Calculated properties

As measured, unstrained SiC (3C, F-43m) has a smallest direct gap of 6.0 eV (298 K). At the LDA level, 2H-SiC (-1.2% uniaxial strain along [0001]) shows a theoretical smallest direct gap of 3.895 eV.

At the LDA level, ordered In$_{0.5}$Ga$_{0.25}$Al$_{0.25}$Sb (P$\bar{4}$2m, No. 111) shows a theoretical smallest direct gap of 0.145 eV.

In experiments on BaS (Fm-3m), the smallest direct gap is 3.94 eV (NaCl structure, 2 K, at X). At the HSE level, rock-salt BaS (Fm-3m) shows a theoretical smallest direct gap of 3.232 eV.

According to GGA-PBEsol, NaNCO (R3m, No. 160) has a theoretical smallest direct gap of 4.589 eV.

According to GGA-PBEsol, InBN$_2$ (P$\bar{4}$m2, No. 115) (-0.5% biaxial strain in the (001) plane) has a theoretical smallest direct gap of 0.763 eV.

When unstrained ZnSe (F-43m) is measured, the band gap is 2.7 eV (bulk). At the GW (G0W0 from PBEsol) level, zincblende ZnSe (F$\bar{4}$3m, No. 216) (-2.4% uniaxial strain along [001]) shows a theoretical smallest direct gap of 2.278 eV.

As measured, GaAl2N3 (alloy, P63mc) has a band gap of 4.87 eV (film, optical transmittance and reflectance). At the GW (G0W0 from PBE) level, GaAl2N3 (P-3m1) shows a theoretical smallest direct gap of 5.498 eV.

According to GW (G0W0 from PBE), CaMg$_2$Sb$_2$ (P$\bar{3}$m1, No. 164) has a theoretical smallest direct gap of 2.025 eV.

At the GW (G0W0 from PBEsol) level, half-Heusler TiPtGe (F$\bar{4}$3m, No. 216) (at 6 GPa) shows a theoretical smallest direct gap of 2.316 eV.

At the GGA-PBEsol level, ordered In$_{0.5}$Sc$_{0.5}$N (P3m1, No. 156) (on the lattice of InAlN2) shows a theoretical smallest direct gap of 1.812 eV.

Measurements on Li3Sb (Fm-3m) find a smallest direct gap of 3.1 eV (film, optical). At the GW (G0W0 from LDA) level, Li$_3$Sb (Fm$\bar{3}$m, No. 225) (+1.6% biaxial strain in the (001) plane) shows a theoretical smallest direct gap of 3.061 eV.

At the SCAN level, HfNiGe (F$\bar{4}$3m, No. 216) shows a theoretical smallest direct gap of 1.453 eV.

According to GLLB-SC, CdMgTe2 (R3m) has a theoretical smallest direct gap of 2.405 eV.

In the lab, unstrained MgSe (zincblende, F-43m) shows a band gap of 4.0 eV. According to PBE0@PBE, B4 MgSe (-2% biaxial strain in the (0001) plane) has a theoretical smallest direct gap of 4.339 eV.

According to HSE06@PBE, HgCd$_2$S$_3$ (P3m1, No. 156) (on the lattice of HgZn2S3) has a theoretical smallest direct gap of 1.648 eV.

In the lab, BAs (zinc blende, F-43m) at ambient pressure shows a smallest direct gap of 4.12 eV (300 K, spectroscopic ellipsometry). At the GW (G0W0 from PBE) level, cubic BAs (F-43m) (at 5 GPa) shows a theoretical smallest direct gap of 4.154 eV.

According to GW (G0W0 from PBE), K$_2$Se (Fm$\bar{3}$m, No. 225) (on the lattice of K2Te) has a theoretical smallest direct gap of 3.295 eV.

According to GW (G0W0 from PBE), tetragonal GeS2 (I-42d) has a theoretical smallest direct gap of 3.973 eV.

In experiments on unstrained ZnO (zinc blende, F-43m), the band gap is 3.27 eV. At the GGA-PBEsol level, B3 ZnO (+4.5% biaxial strain in the (111) plane) shows a theoretical smallest direct gap of 0.380 eV.

As measured, InP (F-43m) has a band gap of 1.42 eV (zincblende, direct). At the PW91 level, zincblende InP shows a theoretical smallest direct gap of 0.626 eV.

According to HSE06@PBE, HgZn$_2$Te$_3$ (I$\bar{4}$m2, No. 119) has a theoretical smallest direct gap of 1.296 eV.

At the GW (G0W0 from PBE) level, K$_2$S (Fm$\bar{3}$m, No. 225) (at 3 GPa) shows a theoretical smallest direct gap of 4.875 eV.

At the GGA-PBEsol level, Cs2AgBiCl6 double perovskite (Fm-3m) shows a theoretical smallest direct gap of 2.666 eV.

Measurements on unstrained CaS (NaCl type, Fm-3m) find a smallest direct gap of 5.34 eV (single crystal, 2 K, direct gap at X point). At the PBE0 level, rocksalt CaS (Fm$\bar{3}$m, No. 225) (+1.5% biaxial strain in the (001) plane) shows a theoretical smallest direct gap of 5.228 eV.

At the GGA-PBEsol level, TiSi$_3$C$_4$ (P$\bar{4}$m2, No. 115) (+1% biaxial strain in the (001) plane) shows a theoretical smallest direct gap of 1.288 eV.

At the GW (G0W0 from PBE) level, CaMg$_2$As$_2$ (P$\bar{3}$m1, No. 164) shows a theoretical smallest direct gap of 2.465 eV.

When ZnTe (P63mc) is measured, the band gap is 2.3 eV (nanostructure, micro-photoluminescence of single nanowires at room temperature). At the GGA-PBEsol level, wurtzite ZnTe (-1.2% biaxial strain in the (0001) plane) shows a theoretical smallest direct gap of 1.278 eV.

According to HSE, LiAlSi (F$\bar{4}$3m, No. 216) (at 10 GPa) has a theoretical smallest direct gap of 2.343 eV.

According to GGA-PBEsol, ordered In$_{0.5}$Al$_{0.5}$Sb (P$\bar{4}$m2, No. 115) has a theoretical smallest direct gap of 0.484 eV.

Experimentally, BeSe (F-43m) has a smallest direct gap of 5.5 eV (zincblende, direct gap at zone centre). According to HSE, B3 BeSe has a theoretical smallest direct gap of 5.551 eV.

In the lab, Mg0.5Zn0.5O (alloy, P63mc) shows a band gap of 4.5 eV (film). According to AM05, ordered Mg$_{0.5}$Zn$_{0.5}$O (I$\bar{4}$2d, No. 122) has a theoretical smallest direct gap of 2.129 eV.

According to GGA-PBEsol, antifluorite Rb$_2$Se (Fm$\bar{3}$m, No. 225) (at 1 GPa) has a theoretical smallest direct gap of 2.345 eV.